Computed values

| Compound | Space group | Case | Functional | Remark | Result | experimental value |
|---|---|---|---|---|---|---|
| yttrium nickel germanide YNi$_2$Ge$_2$ | P4/nmm | - | HSE | - | E$_{form}$ -0.75 eV per atom | - |
| Hf3Zr3PtPd | R3 | 1 + 1 superlattice | PET-OMat-S (machine-learned potential) | - | E$_{form}$ -0.42 eV per atom | - |
| ordered HgSe$_{0.25}$Te$_{0.75}$ | P3m1 | - | WC | - | calculated band gap 0.00 eV | - |
| Os-Ru-Al compound OsRuAl$_4$ | P2$_1$/c | 2/2 superlattice | PET-MAD-S 1.6 (machine-learned potential) | - | E$_{form}$ -0.63 eV per atom | - |
| yttrium tantalum niobium oxide Y$_2$TaNbO$_8$ | P2/c | 2/2 superlattice | r²SCAN | - | electron band mass 2.05 m₀ | - |
| Cu-In compound Cu$_3$In | P6$_3$/mmc | - | PBEsol+D3 | doubtful: it includes the strain energy of another functional's geometry | E$_{form}$ -0.02 eV per atom | - |
| cobalt palladium indium antimonide CoPd$_2$InSb | P$\bar{6}$m2 | - | LDA | - | DOS near E$_F$ (about ±0.4 eV) 0.727 states/eV per atom; DOS spin polarization near E$_F$ -2.59 % | - |
| CdHgSe2 | R-3m | - | SCAN+rVV10 | - | E$_{form}$ -0.29 eV per atom | - |
| Ga$_4$SSe$_4$Te | Pmm2 | 2/2 superlattice | GGA-PBEsol | - | harmonic mean of the directional hole effective masses 0.458 m₀; Hill shear modulus 15.22 GPa; polycrystalline Young's modulus (Hill) 38.04 GPa; median energy of optical transitions 4.875 eV; ν$_H$ 0.250; longitudinal acoustic velocity (polycrystalline average) 3.183 km/s | - |
| platinum silicide PtSi$_2$ | Fm$\bar{3}$m | - | SCAN | doubtful: it includes the strain energy of another functional's geometry | E$_{form}$ -0.59 eV per atom | - |
| wurtzite SZn | - | - | CHGNet 0.3.0 (machine-learned potential) | - | Hill shear modulus 22.68 GPa; polycrystalline Young's modulus (Hill) 61.14 GPa; C11 100.2 GPa; C12 48.29 GPa; C13 49.35 GPa; C33 109.6 GPa | shear modulus 33.3 GPa (single crystal), Young's modulus 87.3 GPa (single crystal), C11 122 GPa (single crystal, ultrasonic), C12 59 GPa (single crystal, ultrasonic), C13 50.9 GPa, C33 140 GPa (single crystal, ultrasonic) |
| La-Cu-Hg compound LaCuHg$_2$ | Cmcm | - | vdW-DF-C09 | - | DOS near E$_F$ (about ±0.4 eV) 0.653 states/eV per atom | - |
| CCrHfN | Pmma | 2/2 superlattice | GGA-PBEsol | - | volumetric mass density 10.29 g/cm3; average nearest-neighbor distance 2.103 Å; unit-cell edge length a 4.366 Å; unit-cell edge length b 4.364 Å; c-axis length 8.693 Å; average distance from N to its 6 nearest neighbors 2.191 Å | - |
| Cr2B | I4/mcm | - | r²SCAN | - | volume per atom 9.2 Å3/atom | volume 9.67 Å³/atom (diffraction) |
| La-Pt-Au-Zn compound LaPtAuZn$_2$ | P4/nmm | - | mBEEF | - | DOS near E$_F$ (about ±0.4 eV) 0.560 states/eV per atom | - |
| AgIn$_4$LiSn$_2$Sr$_2$ | Aem2 | 2/2 superlattice | r2SCAN+SOC | - | DOS near E$_F$ (about ±0.4 eV) 0.221 states/eV per atom | - |
| B$_3$C$_2$ErGd | Amm2 | 1/1 superlattice | SevenNet-0 (machine-learned potential) | - | volume per atom 12.2 Å3/atom | - |
| ScAlTe3 | Pmm2 | 2 + 2 superlattice | GGA-PBEsol | - | electron band mass 2.15 m₀ | - |
| Hf-Fe-Zn-Ag compound HfFeZn$_2$Ag$_2$ | P$\bar{4}$m2 | 2/2 superlattice | r²SCAN | - | DOS near E$_F$ (about ±0.4 eV) 0.455 states/eV per atom; DOS spin polarization near E$_F$ -48.65 %; Hill shear modulus 50.79 GPa; polycrystalline Young's modulus (Hill) 132.6 GPa; max. atomic spin moment m$_s$ 2.973 μB; ν$_H$ 0.305 | - |
| Rh-Pt-Ti-Al compound Rh$_2$PtTi$_2$Al$_2$ | P2$_1$/m | 2/2 superlattice | HSE | - | electron band mass 2.50 m₀ | - |
| FeNi4 | I4/m | - | PBEsol+DMFT | - | calculated band gap 0.00 eV | - |
| tungsten germanide WGe$_2$ | I4/mmm | - | MS2 | - | DOS near E$_F$ (about ±0.4 eV) 0.263 states/eV per atom | - |
| S$_2$Sb$_2$Te | - | freestanding sheet | HSE12s | - | E$_{vac}$ − E$_{CBM}$ 4.76 eV | - |
| Nb-V-Fe compound NbVFe | P4/mmm | 1/1 superlattice | SevenNet-0 (machine-learned potential) | - | bulk modulus 188 GPa | - |